Calculations on D022 TaPt3 (keeping the VPt3 lattice) with DFT-r2SCAN (remark: without LO-TO splitting) yield a top zone-centre optical mode of 193 cm-1.

With DFT-r2SCAN, we obtain for BaCa2P2 (P-3m1) a volume per atom of 31 Å^3/atom.

With MACE-MPA-0 (machine-learned potential), we obtain for triclinic RbHgBiBr3Cl3 (P1, triclinic) an enthalpy of formation of -1.2 eV atom⁻¹.

With DFT (LDA), we obtain for tetragonal AlZr2Ti (P4/mmm, tetragonal) a density of states within about 0.2 eV of the Fermi energy of 1.012 states/eV per atom and an average band velocity magnitude at EF of 3.497 10⁵ m/s.

Calculations on γ-Ge3N4 (Fd-3m) (+1% uniaxial strain along [001]) with DFT-PBEsol yield a calculated energy band gap of 2.0 eV.

With rVV10, we obtain for MgAlBF8 (Cm) a mass per unit volume of 2.502 g/cm³, a mean nearest-neighbour (NN) spacing of 1.587 Å, a cell length a of 9.308 Å, a cell length b of 5.370 Å, a lattice parameter c of 5.685 Å and an interaxial angle β in the conventional cell of 90.07 degrees.

Calculations on monoclinic CsRbTl2Hg2S4 (P2, monoclinic) with optB88-vdW yield a mh* (harmonic average over directions) of 1.067 m0.

With vdW-DF2, we obtain for AuPS2 (Pm) (+1% biaxial strain in the (100) plane) a volume per atom of 26 Å^3/atom.

Calculations on Cd4ZnSTe4 (Cm) with MACE-MPA-0 (machine-learned potential) yield a volume per atom of 33 Å^3/atom.

Calculations on cubic Al4LaY (F-43m, cubic) with DFT-PBEsol yield a calculated energy band gap of 0.0 eV.

With DFT-r2SCAN, we obtain for rutile germania (P42/mnm, tetragonal) (uniaxial strain ∥ [110]: -2%) (remark: without LO-TO splitting) a top zone-centre optical mode of 881 cm-1. In experiments on unstrained GeO2 (rutile, P42/mnm), the highest zone-centre phonon is 870 cm⁻¹ (single crystal, nonpolarized backscattering Raman).

Calculations on triclinic WV4 (P-1, triclinic) with HSE12s yield a density of states within about 0.4 eV of the Fermi energy of 0.967 states/eV per atom.

With DFT-r2SCAN, we obtain for Ni5PtRh2 (I4/mmm) an enthalpy of formation of 0.0 eV atom⁻¹.

With PET-OMAD-S (machine-learned potential), we obtain for tetragonal TaZn2 (I4/mmm, tetragonal) an enthalpy of formation of 0.0 eV atom⁻¹.

With r2SCAN+D3(BJ), we obtain for trigonal Bi4Sb2S3 (P-3m1, trigonal) ((0001) biaxial strain, ε = +1.5%) a lowest zone-center optical phonon frequency (negative if imaginary) of -67.75 cm-1.

With BLYP+SOC, we obtain for orthorhombic MoPt5 (Cmmm, orthorhombic) (keeping the FePt5 lattice) a density of states within about 0.2 eV of the Fermi energy of 1.057 states/eV per atom.